Simulation summary

According to PET-MAD-S 1.6 (machine-learned potential), monoclinic barium stannate (C2/m, #12) has a volume of 17 Å³/atom. In experiments on BaSnO3 (Pm-3m), the volume is 13.87 Å³/atom (diffraction).
According to DFT-LDA, Pb2SnI6 (R-3m) has a volume of 39 Å³/atom.
At the SCAN level, RbPN2 (Fd-3m) shows a volume of 13 Å³/atom.
At the BLYP level, Li2Pb2Se3 (C2/m) shows a volume of 29 Å³/atom.
At the MS2 level, cubic TiNb (Pm-3m, #221) shows a volume of 17 Å³/atom.
According to GGA-PBEsol, monoclinic Sn2Bi2S5 (Cm, #8) has a volume of 26 Å³/atom.
According to PET-MAD-S 1.6 (machine-learned potential), orthorhombic InAlN2 (Pmn21, #31) has a volume of 13 Å³/atom.
At the HSE level, Sc6CoNi3Zn2 (I4mm) (-0.8% biaxial strain in the (001) plane) shows a volume of 16 Å³/atom.
At the HSE level, tetragonal SrMgAl3 (I-4m2, #119) shows a volume of 24 Å³/atom.
According to GGA-PBEsol, tetragonal WMoPd4 (P4/mmm, #123) has a volume of 15 Å³/atom.
According to PET-OMat-S (machine-learned potential), LaScAl2 (P4/mmm) has a volume of 23 Å³/atom.
According to r²SCAN, LiScPb2O6 (R3) (+1.6% uniaxial strain along [11-20]) has a volume of 13 Å³/atom.
According to DFT-LDA, trigonal MgCd3S4 (P3m1, #156) (+3% uniaxial strain along [0001]) has a volume of 24 Å³/atom.
According to GGA-PBEsol, cubic As4SiS8 (F-43m, #216) (at 2 GPa) has a volume of 21 Å³/atom.
According to DFT-LDA, tetragonal LaNiIn3 (I-4m2, #119) has a volume of 22 Å³/atom.
According to GGA-PBEsol, tetragonal strontium carbide (I4/mmm, #139) (+0.5% biaxial strain in the (100) plane) has a volume of 19 Å³/atom. In experiments on unstrained SrC2 (I4/mmm), the volume is 19.09 Å³/atom (diffraction).
At the rVV10 level, mitrofanovite Pt3Te4 (R-3m) shows a volume of 25 Å³/atom. In experiments on it, the volume is 23.21 Å³/atom (diffraction).
At the HSE12s level, rutile vanadium dioxide (P42/mnm, #136) (+2% uniaxial strain along [110]) shows a volume of 10 Å³/atom. In experiments on unstrained VO2 (P42/mnm), the volume is 9.77 Å³/atom (diffraction).
At the GGA-PBEsol level, ScAu2Al (Fm-3m) shows a volume of 17 Å³/atom.
According to HSE, cubic La2AgSi (Fm-3m, #225) has a volume of 27 Å³/atom.
At the HSE level, alpha-Ti (P63/mmc) (-1% uniaxial strain along [0001]) shows a volume of 17 Å³/atom. In experiments on unstrained Ti (P63/mmc), the volume is 17.64 Å³/atom (diffraction).
At the MS-PBEl level, cubic Y2AgSi (Fm-3m, #225) shows a volume of 23 Å³/atom.
According to PET-MAD-S 1.6 (machine-learned potential), Rb2LaBiSe4 (P2/m) has a volume of 33 Å³/atom.
At the vdW-DF2 level, Hg5S4Te (R3m) shows a volume of 32 Å³/atom.